Computed values

Within r²SCAN+rVV10, AgNi2VS4 (P-42m) (-1.2% uniaxial strain along [110]) is found to have a density of electronic states g(E) within roughly 0.2 eV on either side of the Fermi level of 0.540 states/eV per atom, a spin polarization near the Fermi level of -95.99 %, a maximum local spin moment of 0.736 μB, a ΔE vs. the undeformed cell of 0.170 meV/atom and a longitudinal stress in uniaxial tension (+) or compression (−) of -0.225 GPa. Ti2GaC (R3m) was studied in TM, where its density of electronic states g(E) within roughly 0.2 eV on either side of the Fermi level equals 0.321 states/eV per atom and its average Fermi velocity equals 4.471 10⁵ m/s. δ′-dititanium nitride (+2% biaxial strain parallel to (001)) was studied in MN15-L, where its density of electronic states g(E) within roughly 0.2 eV on either side of the Fermi level equals 0.412 states/eV per atom. Within PBEsol, Ti4PtZn (P4/mmm) is found to have a density of electronic states g(E) within roughly 0.2 eV on either side of the Fermi level of 0.715 states/eV per atom, an arithmetic mean of the Voigt and Reuss shear moduli of 64.03 GPa, a Hill Young's modulus EH of 167.3 GPa, an elastic stiffness coefficient c11 of 207.5 GPa, an elastic stiffness coefficient c12 of 120.7 GPa and an elastic stiffness coefficient c13 of 123.0 GPa. Ir₅Mo (Cmmm, no. 65) was studied in HSE06, where its density of electronic states g(E) within roughly 0.2 eV on either side of the Fermi level equals 0.484 states/eV per atom, its arithmetic mean of the Voigt and Reuss shear moduli equals 239.7 GPa, its Hill Young's modulus EH equals 594.3 GPa, its ν_VRH equals 0.240, its isotropic aggregate VP equals 5.819 km s⁻¹ and its aggregate shear-wave velocity VS equals 3.405 km s⁻¹. Within rVV10, NbWSe3Te (P3m1) is found to have a density of electronic states g(E) within roughly 0.2 eV on either side of the Fermi level of 0.624 states/eV per atom, an arithmetic mean of the Voigt and Reuss shear moduli of 22.80 GPa, a Hill Young's modulus EH of 58.43 GPa, an elastic stiffness coefficient c11 of 123.8 GPa, an elastic stiffness coefficient c12 of 42.39 GPa and an elastic stiffness coefficient c13 of 13.53 GPa. Ba₂P (I4₁/amd, no. 141) (at the lattice parameters of Sr₂P) was studied in LDA, where its density of electronic states g(E) within roughly 0.2 eV on either side of the Fermi level equals 0.671 states/eV per atom. Al₃InN₃As (R3m, no. 160) was studied in LDA, where its density of electronic states g(E) within roughly 0.2 eV on either side of the Fermi level equals 0.147 states/eV per atom. Within HSE06, Zn₂Pt₄HfMg (P4/mmm, no. 123) (at the lattice parameters of MgHfRh₄Zn₂) is found to have a density of electronic states g(E) within roughly 0.2 eV on either side of the Fermi level of 0.408 states/eV per atom. Mo₂HfN₂ (Immm, no. 71) (at the lattice parameters of HfTi₂N₂) was studied in MS-B86bl, where its density of electronic states g(E) within roughly 0.2 eV on either side of the Fermi level equals 0.413 states/eV per atom. SrMgPtGe2 (I-4m2) (+0.75% biaxial strain in the (001) plane) was studied in HSE12, where its density of electronic states g(E) within roughly 0.2 eV on either side of the Fermi level equals 0.244 states/eV per atom, its ΔE vs. the undeformed cell equals 1.000 meV/atom and its average in-plane stress (σxx + σyy)/2 (tensile > 0) equals 1.055 GPa. Within LDA, ZrMo3CN3 (Amm2) (on the lattice of ZrNb3CN3) is found to have a density of electronic states g(E) within roughly 0.2 eV on either side of the Fermi level of 0.660 states/eV per atom. Within r²SCAN+rVV10, V5Ni (P2/m) is found to have a density of electronic states g(E) within roughly 0.2 eV on either side of the Fermi level of 1.171 states/eV per atom. Within r2SCAN, PdNiVTi₅ (Pmm2, no. 25) (+4.5% biaxial (100) strain at constant perpendicular cell length) is found to have a density of electronic states g(E) within roughly 0.2 eV on either side of the Fermi level of 1.149 states/eV per atom and an average in-plane stress (σxx + σyy)/2 (tensile > 0) of 12.77 GPa. TiAg2Al (Fm-3m) was studied in r2SCAN, where its density of electronic states g(E) within roughly 0.2 eV on either side of the Fermi level equals 0.506 states/eV per atom and its average Fermi velocity equals 4.347 10⁵ m/s. Pd₅Ge (R32, no. 155) (at the lattice parameters of Pd₅Sn) was studied in SCAN+rVV10, where its density of electronic states g(E) within roughly 0.2 eV on either side of the Fermi level equals 0.772 states/eV per atom. platinum monogermanide (P4/nmm, no. 129) was studied in mBEEF, where its density of electronic states g(E) within roughly 0.2 eV on either side of the Fermi level equals 0.130 states/eV per atom. Within N12, ZnTiMg (P4/nmm, no. 129) is found to have a density of electronic states g(E) within roughly 0.2 eV on either side of the Fermi level of 0.731 states/eV per atom, an arithmetic mean of the Voigt and Reuss shear moduli of 47.40 GPa, a Hill Young's modulus EH of 116.8 GPa, an elastic stiffness coefficient c11 of 107.7 GPa, an elastic stiffness coefficient c12 of 49.77 GPa and an elastic stiffness coefficient c13 of 57.23 GPa. Within optB88-vdW, 3R-TaS2 (R3m) (-1% uniaxial strain along [0001]) is found to have a density of electronic states g(E) within roughly 0.2 eV on either side of the Fermi level of 0.802 states/eV per atom, an average Fermi velocity of 2.533 10⁵ m/s, a ΔE vs. the undeformed cell of 0.369 meV/atom and a longitudinal stress in uniaxial tension (+) or compression (−) of -0.613 GPa. InPt₂MgBa (I-4m2, no. 119) was studied in SCAN, where its density of electronic states g(E) within roughly 0.2 eV on either side of the Fermi level equals 0.457 states/eV per atom. Within WC, TiGe (Cmcm, no. 63) is found to have a density of electronic states g(E) within roughly 0.2 eV on either side of the Fermi level of 0.515 states/eV per atom and an average Fermi velocity of 2.682 10⁵ m/s. CdSn₄Te₅ (I4/m, no. 87) was studied in LDA, where its density of electronic states g(E) within roughly 0.2 eV on either side of the Fermi level equals 0.136 states/eV per atom. V3Cu4 (P6/mmm) was studied in HISS, where its density of electronic states g(E) within roughly 0.2 eV on either side of the Fermi level equals 0.289 states/eV per atom. Within r²SCAN-L, MnPt (Pm-3m, no. 221) (at the lattice parameters of NiMn) is found to have a density of electronic states g(E) within roughly 0.2 eV on either side of the Fermi level of 0.665 states/eV per atom, an average Fermi velocity of 5.039 10⁵ m/s, a spin polarization near the Fermi level of -43.59 % and a maximum local spin moment of 3.750 μB. In experiments on unstrained MnPt (P4/mmm), the ordered moment is 4.3 μB (powder, for Mn, 295 K, neutron diffraction). LiAgPtSn (F-43m) was studied in LDA, where its density of electronic states g(E) within roughly 0.2 eV on either side of the Fermi level equals 0.304 states/eV per atom, its average Fermi velocity equals 10.60 10⁵ m/s, its arithmetic mean of the Voigt and Reuss shear moduli equals 18.76 GPa, its Hill Young's modulus EH equals 53.62 GPa, its elastic stiffness coefficient c11 equals 126.3 GPa and its elastic stiffness coefficient c12 equals 125.8 GPa. D1a Ni₄W was studied in r²SCAN+SOC, where its density of electronic states g(E) within roughly 0.2 eV on either side of the Fermi level equals 0.863 states/eV per atom. CuZn2Ge (P63/mmc) was studied in HSE06, where its density of electronic states g(E) within roughly 0.2 eV on either side of the Fermi level equals 0.313 states/eV per atom. Within TASK, AuNi₂Y₃ (P4/mmm, no. 123) is found to have a density of electronic states g(E) within roughly 0.2 eV on either side of the Fermi level of 0.645 states/eV per atom. Within WC, Al₂Sc₆CN (Fm-3m, no. 225) (uniaxial strain ∥ [111]: +2.4%) is found to have a density of electronic states g(E) within roughly 0.2 eV on either side of the Fermi level of 0.345 states/eV per atom. Within WC, SnSiGe2 (P3m1) (+3% biaxial strain in the (0001) plane) is found to have a density of electronic states g(E) within roughly 0.2 eV on either side of the Fermi level of 0.086 states/eV per atom. Within r2SCAN, Sn₂MgSe₂Te (P3m1, no. 156) is found to have a density of electronic states g(E) within roughly 0.2 eV on either side of the Fermi level of 0.014 states/eV per atom. Within HSE06, GaIr₂Ti (Fm-3m, no. 225) is found to have a density of electronic states g(E) within roughly 0.2 eV on either side of the Fermi level of 0.861 states/eV per atom and an average Fermi velocity of 2.527 10⁵ m/s.